DFT (r2SCAN) run on Ba3Si6O12N2 (space group P-3, No. 147) finished: frequency-pressure slope of the highest phonon mode = 1.6 cm-1/GPa, Grueneisen coefficient of the highest-lying vibrational mode = 0.12, minimum mode Grüneisen parameter γ_min (ω ≥ 50 cm-1) = -0.1, volumetric elastic modulus = 75 GPa
DFT (r2SCAN) run on CaC2-III (space group C2/m, No. 12) finished: frequency-pressure slope of the highest phonon mode = 4.8 cm-1/GPa, Grueneisen coefficient of the highest-lying vibrational mode = 0.15, minimum mode Grüneisen parameter γ_min (ω ≥ 50 cm-1) = 0.11, volumetric elastic modulus = 59 GPa; vs expt.: CaC2 (CaC2-I, tetragonal, I4/mmm): bulk modulus = 62 GPa (powder, in situ high-pressure XRD)
DFT (r2SCAN) run on B2 MgSc (space group Pm-3m, No. 221) finished: frequency-pressure slope of the highest phonon mode = 6.7 cm-1/GPa, Grueneisen coefficient of the highest-lying vibrational mode = 1.29, minimum mode Grüneisen parameter γ_min (ω ≥ 50 cm-1) = 1.29, volumetric elastic modulus = 52 GPa
DFT (r2SCAN) run on ScB12 (space group Fm-3m) finished: frequency-pressure slope of the highest phonon mode = 5.9 cm-1/GPa, Grueneisen coefficient of the highest-lying vibrational mode = 1.19, minimum mode Grüneisen parameter γ_min (ω ≥ 50 cm-1) = -0.27, volumetric elastic modulus = 224 GPa
DFT (r2SCAN) run on C15b SnCu4Mg finished: frequency-pressure slope of the highest phonon mode = 5.8 cm-1/GPa, Grueneisen coefficient of the highest-lying vibrational mode = 2.18, minimum mode Grüneisen parameter γ_min (ω ≥ 50 cm-1) = 0.9, volumetric elastic modulus = 116 GPa
r2SCAN+rVV10 run on SrLaAgTe3 (space group Cmcm) finished: frequency-pressure slope of the highest phonon mode = 3.0 cm-1/GPa, Grueneisen coefficient of the highest-lying vibrational mode = 0.80, minimum mode Grüneisen parameter γ_min (ω ≥ 50 cm-1) = 0.8, volumetric elastic modulus = 38 GPa
DFT (r2SCAN) run on Al8Cu4Y (space group I4/mmm, No. 139) finished: frequency-pressure slope of the highest phonon mode = 6.0 cm-1/GPa, Grueneisen coefficient of the highest-lying vibrational mode = 1.74, minimum mode Grüneisen parameter γ_min (ω ≥ 50 cm-1) = 1.3, volumetric elastic modulus = 114 GPa
r2SCAN+rVV10 run on Au3F8 (space group P2_1/c, No. 14) finished: frequency-pressure slope of the highest phonon mode = 1.6 cm-1/GPa, Grueneisen coefficient of the highest-lying vibrational mode = 0.08, minimum mode Grüneisen parameter γ_min (ω ≥ 50 cm-1) = -0.03, volumetric elastic modulus = 31 GPa
DFT (r2SCAN) run on Bi2SrO6 (space group P-31m, No. 162) finished: frequency-pressure slope of the highest phonon mode = 6.3 cm-1/GPa, Grueneisen coefficient of the highest-lying vibrational mode = 0.80, minimum mode Grüneisen parameter γ_min (ω ≥ 50 cm-1) = -0.9, volumetric elastic modulus = 73 GPa
DFT (r2SCAN) run on VCu3Ba2S6 (space group C2/c, No. 15) finished: frequency-pressure slope of the highest phonon mode = 5.3 cm-1/GPa, Grueneisen coefficient of the highest-lying vibrational mode = 0.43, minimum mode Grüneisen parameter γ_min (ω ≥ 50 cm-1) = 0.28, volumetric elastic modulus = 39 GPa
DFT (r2SCAN) run on TbNiGa2 (space group Cmcm) finished: frequency-pressure slope of the highest phonon mode = 2.9 cm-1/GPa, Grueneisen coefficient of the highest-lying vibrational mode = 1.21, minimum mode Grüneisen parameter γ_min (ω ≥ 50 cm-1) = 0.4, volumetric elastic modulus = 97 GPa
DFT (r2SCAN) run on Y7LuO12 (space group I2_12_12_1, No. 24) finished: frequency-pressure slope of the highest phonon mode = 5.2 cm-1/GPa, Grueneisen coefficient of the highest-lying vibrational mode = 1.33, minimum mode Grüneisen parameter γ_min (ω ≥ 50 cm-1) = -0.4, volumetric elastic modulus = 151 GPa
r2SCAN+U run on CoBa2B6O12 (space group R-3, No. 148) finished: frequency-pressure slope of the highest phonon mode = 4.9 cm-1/GPa, Grueneisen coefficient of the highest-lying vibrational mode = 0.20, minimum mode Grüneisen parameter γ_min (ω ≥ 50 cm-1) = -0.18, volumetric elastic modulus = 64 GPa
r2SCAN+U run on FeO (space group C2/m) finished: frequency-pressure slope of the highest phonon mode = 4.0 cm-1/GPa, Grueneisen coefficient of the highest-lying vibrational mode = 2.07, minimum mode Grüneisen parameter γ_min (ω ≥ 50 cm-1) = 2.07, volumetric elastic modulus = 176 GPa; vs expt.: FeO (wüstite, Fm-3m): bulk modulus = 157 GPa (adiabatic, nonstoichiometric oxide)
r2SCAN+rVV10 run on h-BN (space group P6_3/mmc, No. 194) finished: frequency-pressure slope of the highest phonon mode = 4.5 cm-1/GPa, Grueneisen coefficient of the highest-lying vibrational mode = 0.12, minimum mode Grüneisen parameter γ_min (ω ≥ 50 cm-1) = -0.36, volumetric elastic modulus = 35 GPa; vs expt.: bulk modulus = 25.6 GPa (hexagonal layered, AA' stacking)
DFT (r2SCAN) run on Ta4N5 (space group I4/m) finished: frequency-pressure slope of the highest phonon mode = 3.9 cm-1/GPa, Grueneisen coefficient of the highest-lying vibrational mode = 1.73, minimum mode Grüneisen parameter γ_min (ω ≥ 50 cm-1) = -0.05, volumetric elastic modulus = 311 GPa
r2SCAN+rVV10 run on SnCu2Te3 (space group Imm2, No. 44) finished: frequency-pressure slope of the highest phonon mode = 5.3 cm-1/GPa, Grueneisen coefficient of the highest-lying vibrational mode = 1.53, minimum mode Grüneisen parameter γ_min (ω ≥ 50 cm-1) = -1.2, volumetric elastic modulus = 55 GPa
DFT (r2SCAN) run on shandite-type In2Co3S2 finished: frequency-pressure slope of the highest phonon mode = 4.4 cm-1/GPa, Grueneisen coefficient of the highest-lying vibrational mode = 0.95, minimum mode Grüneisen parameter γ_min (ω ≥ 50 cm-1) = 0.73, volumetric elastic modulus = 87 GPa
DFT (r2SCAN) run on AlMn3C (space group Pm-3m, No. 221) finished: frequency-pressure slope of the highest phonon mode = 6.8 cm-1/GPa, Grueneisen coefficient of the highest-lying vibrational mode = 1.18, minimum mode Grüneisen parameter γ_min (ω ≥ 50 cm-1) = 0.45, volumetric elastic modulus = 116 GPa
DFT (r2SCAN) run on BaMg4Ge3 (space group P4/mmm) finished: frequency-pressure slope of the highest phonon mode = 6.1 cm-1/GPa, Grueneisen coefficient of the highest-lying vibrational mode = 1.02, minimum mode Grüneisen parameter γ_min (ω ≥ 50 cm-1) = 1.0, volumetric elastic modulus = 52 GPa
r2SCAN+U run on Ti6Sr2O13 (space group C2/m, No. 12) finished: frequency-pressure slope of the highest phonon mode = 8.3 cm-1/GPa, Grueneisen coefficient of the highest-lying vibrational mode = 1.22, minimum mode Grüneisen parameter γ_min (ω ≥ 50 cm-1) = -0.7, volumetric elastic modulus = 126 GPa
DFT (r2SCAN) run on IrBa3O6 (space group C2/m, No. 12) finished: frequency-pressure slope of the highest phonon mode = 6.9 cm-1/GPa, Grueneisen coefficient of the highest-lying vibrational mode = 0.93, minimum mode Grüneisen parameter γ_min (ω ≥ 50 cm-1) = 0.15, volumetric elastic modulus = 98 GPa
DFT (r2SCAN) run on RuSc3C4 (space group Immm, No. 71) finished: frequency-pressure slope of the highest phonon mode = 3.9 cm-1/GPa, Grueneisen coefficient of the highest-lying vibrational mode = 0.64, minimum mode Grüneisen parameter γ_min (ω ≥ 50 cm-1) = 0.61, volumetric elastic modulus = 187 GPa
DFT (r2SCAN) run on SnBeAsP (space group I2_12_12_1, No. 24) finished: frequency-pressure slope of the highest phonon mode = 13.2 cm-1/GPa, Grueneisen coefficient of the highest-lying vibrational mode = 1.79, minimum mode Grüneisen parameter γ_min (ω ≥ 50 cm-1) = -0.6, volumetric elastic modulus = 73 GPa
DFT (r2SCAN) run on BaZn (space group Pm-3m) finished: frequency-pressure slope of the highest phonon mode = 7.8 cm-1/GPa, Grueneisen coefficient of the highest-lying vibrational mode = 1.80, minimum mode Grüneisen parameter γ_min (ω ≥ 50 cm-1) = 1.8, volumetric elastic modulus = 23 GPa
r2SCAN+rVV10 run on SrMo2O11Se2 (space group P-1, No. 2) finished: frequency-pressure slope of the highest phonon mode = 2.6 cm-1/GPa, Grueneisen coefficient of the highest-lying vibrational mode = 0.08, minimum mode Grüneisen parameter γ_min (ω ≥ 50 cm-1) = -0.08, volumetric elastic modulus = 33 GPa
DFT (r2SCAN) run on Cr5Ge3 (space group I4/mcm, No. 140) finished: frequency-pressure slope of the highest phonon mode = 5.4 cm-1/GPa, Grueneisen coefficient of the highest-lying vibrational mode = 1.59, minimum mode Grüneisen parameter γ_min (ω ≥ 50 cm-1) = 0.7, volumetric elastic modulus = 81 GPa
DFT (r2SCAN) run on CoHoSi2 (space group Cmcm, No. 63) finished: frequency-pressure slope of the highest phonon mode = 6.0 cm-1/GPa, Grueneisen coefficient of the highest-lying vibrational mode = 1.86, minimum mode Grüneisen parameter γ_min (ω ≥ 50 cm-1) = 0.7, volumetric elastic modulus = 135 GPa
DFT (r2SCAN) run on AuCa2N (space group Cmcm, No. 63) finished: frequency-pressure slope of the highest phonon mode = 7.5 cm-1/GPa, Grueneisen coefficient of the highest-lying vibrational mode = 1.04, minimum mode Grüneisen parameter γ_min (ω ≥ 50 cm-1) = 0.14, volumetric elastic modulus = 65 GPa
r2SCAN+rVV10 run on TeSe2 (space group C2) finished: frequency-pressure slope of the highest phonon mode = -11.9 cm-1/GPa, Grueneisen coefficient of the highest-lying vibrational mode = -1.04, minimum mode Grüneisen parameter γ_min (ω ≥ 50 cm-1) = -1.04, volumetric elastic modulus = 17 GPa
DFT (r2SCAN) run on ZnMg2N2 (space group I4/mmm, No. 139) finished: frequency-pressure slope of the highest phonon mode = 4.4 cm-1/GPa, Grueneisen coefficient of the highest-lying vibrational mode = 0.71, minimum mode Grüneisen parameter γ_min (ω ≥ 50 cm-1) = 0.1, volumetric elastic modulus = 118 GPa
DFT (r2SCAN) run on C14 Laves phase Ru2Sm finished: frequency-pressure slope of the highest phonon mode = 4.5 cm-1/GPa, Grueneisen coefficient of the highest-lying vibrational mode = 3.04, volumetric elastic modulus = 156 GPa